{"formula": "wurtzite boron monoarsenide", "sg": "#186", "case": "+1% biaxial strain in the (10-10) plane, other dimensions held", "measured": "unstrained BAs (F-43m): smallest direct gap 4.12 eV (298 K, ellipsometry)", "xc": "r2SCAN meta-GGA", "calculated Eg^dir [eV]": 2.342}
{"formula": "AuCu3", "sg": "Pmmm", "measured": "AuCu3 (Pm-3m): formation enthalpy -28.45 kJ/mol (quoted from Orr)", "xc": "DFT-LDA", "E_f [eV/atom]": -0.02}
{"formula": "cubic Mg-Sc-Ag-Ni compound MgScAgNi", "sg": "#216", "xc": "DFT (PBEsol)", "remark": "without LO-TO splitting", "maximum zone-center phonon frequency (no LO-TO splitting) [cm⁻¹]": 271}
{"formula": "MoRu5Al4", "sg": "P4/mmm", "xc": "DFT (PBEsol)", "remark": "without LO-TO splitting", "maximum zone-center phonon frequency (no LO-TO splitting) [cm⁻¹]": 345}
{"formula": "tetragonal Rb₂CaCl₂I₂", "sg": "#139", "case": "at 6 GPa", "xc": "r²SCAN+D4", "lowest optical-branch frequency at the BZ center (negative for an imaginary mode) [cm⁻¹]": 42.85, "average ε∞": 3.206, "zero-frequency electronic refractive index (directional average)": 1.791, "linear birefringence (e-ray index minus o-ray index)": 0.052}
{"formula": "orthorhombic strontium gold silver germanide (SrAu₂AgGe)", "sg": "#44", "xc": "BEEF-vdW", "volume [Å³/atom]": 23.9}
{"formula": "tetragonal cesium calcium magnesium antimonide (Cs₂CaMgSb₂)", "sg": "#115", "xc": "PET-MAD-S 1.6 (machine-learned potential)", "E_f [eV/atom]": -0.89}
{"formula": "triclinic Zn₂Ge₂P₂SbAs", "sg": "#1", "xc": "r2SCAN meta-GGA", "volume [Å³/atom]": 22.5}
{"formula": "cubic Hf-Zr-Mo compound HfZrMo₄", "sg": "#216", "xc": "r2SCAN meta-GGA", "density of electronic states g(E) within roughly 0.4 eV on either side of the Fermi level [states/eV per atom]": 0.548, "largest normal-mode wavenumber at the simulation cell's Brillouin-zone center [cm⁻¹]": 327.5}
{"formula": "orthorhombic barium silicide", "case": "-3% uniaxial strain along [010], other dimensions held", "measured": "unstrained BaSi2 (orthorhombic, BaSi2 type, Pnma): band gap 1.3 eV (300 K, indirect; one of two listed values)", "xc": "PBEsol+D3", "calculated energy gap [eV]": 0.78}
{"formula": "cubic iridium palladium silicide (IrPdSi)", "sg": "#216", "xc": "PET-OMAD-S (machine-learned potential)", "remark": "without LO-TO splitting", "maximum zone-center phonon frequency (no LO-TO splitting) [cm⁻¹]": 367}
{"formula": "WPd2Ag", "sg": "P4/mmm", "case": "-0.75% biaxial strain in the (001) plane", "xc": "HSE06 hybrid DFT", "lowest optical-branch frequency at the BZ center (negative for an imaginary mode) [cm⁻¹]": 87.71}
{"formula": "rhombohedral In₂Ga₂P₃Sb", "sg": "#160", "xc": "vdW-DF-C09", "density of electronic states g(E) within roughly 0.2 eV on either side of the Fermi level [states/eV per atom]": 0.032}
{"formula": "orthorhombic Sc-Co-Al compound Sc₂Co₂Al", "sg": "#71", "xc": "DFT (PBEsol)", "volume [Å³/atom]": 15.4}
{"formula": "tetragonal lanthanum orthoniobate", "sg": "#141", "measured": "LaNbO4 (C2/c): optical gap 4.35 eV (from a fit that allows for excitons, at an unstated temperature, by diffuse reflectance, on a powder)", "xc": "HISS", "calculated energy gap [eV]": 6.65}
{"formula": "orthorhombic Mn-Au compound MnAu₅", "sg": "#65", "xc": "PBEsol+DMFT", "largest long-lived d-shell local moment in the paramagnetic state [Bohr magnetons]": 3.951, "largest instantaneous d-electron local moment [Bohr magnetons]": 4.023}
{"formula": "BaCdOSe", "sg": "P63mc", "xc": "HSE06 hybrid DFT", "calculated Eg^dir [eV]": 2.623}
{"formula": "ilmenite-type LN", "case": "+1% biaxial strain in the (0001) plane", "measured": "unstrained LiNbO3 (R3c): static permittivity 28 (single crystal, 298 K, component along modulating field)", "xc": "DFT (PBEsol)", "low-frequency dielectric constant": 24.1}
{"formula": "orthorhombic Ca₄Cu₄As₂BiSb", "sg": "#44", "xc": "r²SCAN+SOC", "volume [Å³/atom]": 22.0}
{"formula": "trigonal Ca₂Au₂AsBi", "sg": "#156", "xc": "r2SCAN meta-GGA", "remark": "without LO-TO splitting", "maximum zone-center phonon frequency (no LO-TO splitting) [cm⁻¹]": 197}
{"formula": "2H-molybdenum(IV) telluride", "sg": "#194", "case": "at 3 GPa", "xc": "r²SCAN+rVV10", "volumetric change [%]": -6.310}
{"formula": "rhombohedral SiSTe", "sg": "#166", "case": "+0.75% biaxial strain in the (0001) plane", "xc": "optB86b-vdW", "density of electronic states g(E) within roughly 0.2 eV on either side of the Fermi level [states/eV per atom]": 0.373, "E_strain [meV/atom]": 1.372, "mean biaxial stress (tension positive) [GPa]": 1.226}
{"formula": "cubic hafnium monosilicide", "sg": "#225", "xc": "DFT (PBEsol)", "second-order elastic constant C44 [GPa]": 18.66, "isotropic Poisson ratio (VRH)": 0.338, "polycrystalline P-wave velocity [km s⁻¹]": 4.537, "polycrystalline transverse sound velocity [km s⁻¹]": 2.247, "Debye temperature derived from elastic moduli [K]": 283.5}
{"formula": "trigonal CsGeTlCl₆", "sg": "#149", "xc": "HSE06 hybrid DFT", "calculated Eg^dir [eV]": 2.670}
{"formula": "theta-aluminium oxide", "case": "-0.5% uniaxial strain along [010]", "measured": "unstrained Al2O3 (corundum, R-3c): highest zone-centre phonon 751 cm⁻¹ (ceramic, Raman backscattering)", "xc": "DFT (PBEsol)", "remark": "without LO-TO splitting", "maximum zone-center phonon frequency (no LO-TO splitting) [cm⁻¹]": 818}
{"formula": "rhombohedral magnesium cadmium telluride (Mg₂Cd₃Te₅)", "sg": "#160", "case": "-3% biaxial strain in the (10-10) plane", "measured": "Cd0.6Mg0.4Te (alloy, F-43m): band gap 2.35 eV (film, 5 K)", "xc": "HSE06 hybrid DFT", "calculated Eg^dir [eV]": 1.937, "E_strain [meV/atom]": 11.87, "mean biaxial stress (tension positive) [GPa]": -1.831}
{"formula": "Th2N2Se", "sg": "P-3m1", "case": "+2% uniaxial strain along [1-100], other dimensions held", "xc": "PBEsol+SOC", "calculated Eg^dir [eV]": 1.449}
{"formula": "rhombohedral lithium calcium silver bromide (LiCa₂AgBr₆)", "sg": "#146", "xc": "r2SCAN meta-GGA", "volume [Å³/atom]": 28.9}
{"formula": "monoclinic aluminum orthophosphate", "sg": "#4", "xc": "HSE06 hybrid DFT", "calculated Eg^dir [eV]": 7.362}
{"formula": "trigonal Nb₄V₂CN₅", "sg": "#156", "xc": "mBEEF", "density of electronic states g(E) within roughly 0.4 eV on either side of the Fermi level [states/eV per atom]": 0.334}
{"formula": "monoclinic Ga₂Ge₂O₇", "sg": "#12", "xc": "EV93", "average ε∞": 3.602, "zero-frequency electronic refractive index (directional average)": 1.898}
{"formula": "orthorhombic sodium lithium oxide (NaLi₇O₄)", "sg": "#44", "xc": "DFT (PBEsol)", "E_f [eV/atom]": -1.70}